Calculated properties

compound	space group	system	theory	result	measured
BaMo(BO₃)₂	No. 2	-	r²SCAN+U	mean spins with what they induce (Mo) 2 μB	-
TiAgAu4	Pmmm	-	r²SCAN	magnetic moment 0.15 μB per atom	-
MnCl2·4H2O	P21/c	-	r²SCAN+U+rVV10 shifted to the HSE06 gap	refractive index at 589 nm (at 17° from a) 1.61; refractive index at 589 nm (along b) 1.62; refractive index at 589 nm (at 37° from c) 1.66	refractive index 1.575 (monoclinic, at 589 nm)
Sn(SH)I	C2/m	-	r²SCAN+rVV10	energy above hull 33 meV/atom; cohesive energy 2.95 eV/atom; density 4.56 g/cm³; formation energy with spin-orbit coupling -0.357 eV/atom	-
HfNbCN	No. 160	-	r²SCAN	electrons per atom (filled shells, N 2p) 4.1; band centre from the Fermi level (filled shells, N 2p) -5.37 eV	-
La₂NbIr₃Ge₄	No. 115	-	r²SCAN	electrons per atom (filled shells, Ir 5d) 8.0; band centre from the Fermi level (filled shells, Ir 5d) -2.85 eV; electrons per atom (filled shells, Ge 4s) 1.3; band centre from the Fermi level (filled shells, Ge 4s) -9.18 eV; electrons per atom (filled shells, Ge 4p) 2.8; band centre from the Fermi level (filled shells, Ge 4p) -3.54 eV	-
TaIrB₃	No. 63	-	r²SCAN	electrons per atom (filled shells, Ta 5d) 3.9; band centre from the Fermi level (filled shells, Ta 5d) -4.97 eV; electrons per atom (filled shells, Ir 5d) 7.7; band centre from the Fermi level (filled shells, Ir 5d) -4.43 eV; electrons per atom (filled shells, B 2p) 2.5; band centre from the Fermi level (filled shells, B 2p) -6.76 eV	-
Li₆I₅Br	No. 12	-	r²SCAN shifted to the HSE06 gap+SOC	refractive index at long wavelengths 1.99; electronic permittivity 3.97; refractive index at 589 nm 2.05; birefringence at long wavelengths 0.001; birefringence at 589 nm 0.001; Abbe number 26	-
Rb2MgH2F2	I4/mmm	-	r²SCAN	calculated band gap 3.97 eV	-
ordered Cs₀.₅K₀.₅MgP	No. 99	-	r²SCAN+rVV10	nearest neighbours (Mg–P) 2.62 Å; nearest neighbours (K–P) 3.41 Å; nearest neighbours (Cs–P) 3.57 Å	-
K4Ti3S14	C2/c	-	r²SCAN	electron density of states mass 6.1 m_e; effective density of conduction states at 300 K 3.8e+20 per cm³; distance to the next conduction band 0.06 eV; hole mass 1.2 m_e; hole density of states mass 2.1 m_e; effective density of valence states at 300 K 7.7e+19 per cm³	-
Sr₂Ag₃ZnGa₄	No. 115	-	r²SCAN	reflectance (450 nm) 63 %; reflectance (550 nm) 68 %; reflectance (633 nm) 71 %; reflectance (650 nm) 72 %	-
UCo₃B₂	No. 191	-	r²SCAN	mean interband ε2 from 800 to 2500 nm 40	-
LaNiSb	No. 194	-	r²SCAN	formation energy -0.97 eV per atom	-
MnPaSbO₆	No. 163	-	r²SCAN+U	electron mass (in the ab plane) 18 m_e	-
Mg₃GaSn₂	No. 65	-	r²SCAN	nearest neighbours (Mg–Ga) 3.03 Å; nearest neighbours (Mg–Sn) 3.03 Å	-
MnNbO₄	No. 119	-	r²SCAN+U	permittivity at 633 nm (ε1) 3.7; permittivity at 633 nm (ε2) 2.9	-
Ba₂Ag₃Zn₂	No. 63	-	r²SCAN	interband ε2 (3 eV) 5.4; interband ε2 (5 eV) 3.2	-
Ag₃VO₄	No. 31	-	r²SCAN	volume 15.0 Å³ per atom	Ag3VO4 (C2/c): volume 14.55 Å³/atom (153 K, diffraction)
CaLaPd4Al2	P-6m2	-	r²SCAN	states at the Fermi level 0.50 per eV per atom	-
La₃Cu₁₁	No. 71	-	r²SCAN	volume 16.8 Å³ per atom	-
CaYGa	No. 63	-	r²SCAN	mean Bader charge (Ca) 0.97 e; mean Bader charge (Y) 0.73 e; mean Bader charge (Ga) -1.67 e	-
Pd₄Cu₃Sb	No. 51	-	r²SCAN	interband ε2 (0.5 eV) 53; interband ε2 (0.75 eV) 50; interband ε2 (1 eV) 43; interband ε2 (1.25 eV) 30; interband ε2 (1.5 eV) 25; interband ε2 (2 eV) 16	-
Ti2Fe2Ir2InGa	P-4m2	193Ir Mössbauer spectrum	r²SCAN	isomer shift against Ir metal (Ir) 0.62 mm/s	-